Simulation summary

DFT-r2SCAN run on RaNbO₃ in Pm-3m, no. 221 finished: shear modulus = 101 GPa, E = 256 GPa
r2SCAN+rVV10 run on ReTe2 in P-1 finished: shear modulus = 26 GPa, E = 65 GPa
DFT-r2SCAN run on beta-bismuth sesquioxide finished: shear modulus = 30 GPa, E = 70 GPa; vs experiment: Bi2O3 (β (tetragonal)): Young's modulus = 90 GPa (490 nm film on fused quartz, (021) oriented, nanoindentation)
DFT-r2SCAN run on Rb₂CeO₃ in C2/m, no. 12 finished: shear modulus = 28 GPa, E = 74 GPa
DFT-r2SCAN run on YNb₃O₆ in R-3, no. 148 finished: shear modulus = 45 GPa, E = 120 GPa
DFT-r2SCAN run on trititanium tetranitride in C2/m, no. 12 finished: shear modulus = 140 GPa, E = 348 GPa
DFT-r2SCAN run on ZnBe3Te4 in P63mc finished: shear modulus = 37 GPa, E = 90 GPa
DFT-r2SCAN run on CuTi₃S₆ in P-31m, no. 162 finished: shear modulus = 39 GPa, E = 100 GPa
DFT-r2SCAN run on PrNi₂As₂ in P4/nmm, no. 129 finished: shear modulus = 59 GPa, E = 154 GPa
DFT-r2SCAN run on tricalcium disilicate in Ima2, no. 46 finished: shear modulus = 49 GPa, E = 124 GPa
r2SCAN+U+rVV10 run on Ca₂Ni₃O₈ in R-3m, no. 166 finished: shear modulus = 62 GPa, E = 162 GPa
DFT-r2SCAN run on Tl2TaF7 in P21/c finished: shear modulus = 7 GPa, E = 20 GPa
DFT-r2SCAN run on SrRuO3(O2) in P-1 finished: shear modulus = 19 GPa, E = 51 GPa
DFT-PBEsol run on BaIrSi in P4/nmm, no. 129 finished: shear modulus = 23 GPa, E = 56 GPa
r2SCAN+U run on BeCo₂₃O₂₄ in P1, no. 1 finished: shear modulus = 37 GPa, E = 103 GPa
DFT-r2SCAN run on NdCoSiF in P4/nmm, no. 129 finished: shear modulus = 72 GPa, E = 181 GPa
DFT-r2SCAN run on gallium antimonate in P2/c, no. 13 finished: shear modulus = 106 GPa, E = 272 GPa
DFT-r2SCAN run on Ti₉O₁₇ in Cmcm, no. 63 finished: shear modulus = 66 GPa, E = 178 GPa
r2SCAN+rVV10 run on Mg₃WN₄ in Pm, no. 6 finished: shear modulus = 65 GPa, E = 169 GPa
DFT-r2SCAN run on GdAg8Hg16Ga7S32 in P-42m finished: shear modulus = 15 GPa, E = 43 GPa
r2SCAN+U run on CuMg₄O₅ in C2/m, no. 12 finished: shear modulus = 111 GPa, E = 273 GPa
r2SCAN+U run on CsCuMo₂O₈ in P-3, no. 147 finished: shear modulus = 17 GPa, E = 39 GPa
DFT-r2SCAN run on Ni₃ZnB₂ in C2/m, no. 12 finished: shear modulus = 94 GPa, E = 247 GPa
DFT-r2SCAN run on Rh₂Ir₂Cu in P-3m1, no. 164 finished: shear modulus = 130 GPa, E = 339 GPa
r2SCAN+rVV10 run on K₃InSb₂ in P2₁/c, no. 14 finished: shear modulus = 12 GPa, E = 31 GPa
r2SCAN+U+rVV10 run on copper zirconate in P2₁/c, no. 14 finished: shear modulus = 73 GPa, E = 193 GPa
DFT-r2SCAN run on trigermanium tetranitride in P-6, no. 174 finished: shear modulus = 73 GPa, E = 175 GPa; vs experiment: Ge3N4 (Fd-3m): shear modulus = 188 GPa (laser ultrasonics)
r2SCAN+D4 run on W₁₂Po₂Se₁₁S₁₁ in P31m, no. 157 finished: shear modulus = 35 GPa, E = 86 GPa
DFT-r2SCAN run on Co₂IrPt₂ in I4/mmm, no. 139 finished: shear modulus = 117 GPa, E = 304 GPa
DFT-r2SCAN run on CaSb2O4 in P42/mbc finished: shear modulus = 14.6 GPa, E = 39.1 GPa
DFT-r2SCAN run on AuBe5-type UNi₅ finished: shear modulus = 80 GPa, E = 211 GPa
DFT-r2SCAN run on RhCdSn in F-43m, no. 216 finished: shear modulus = 27 GPa, E = 76 GPa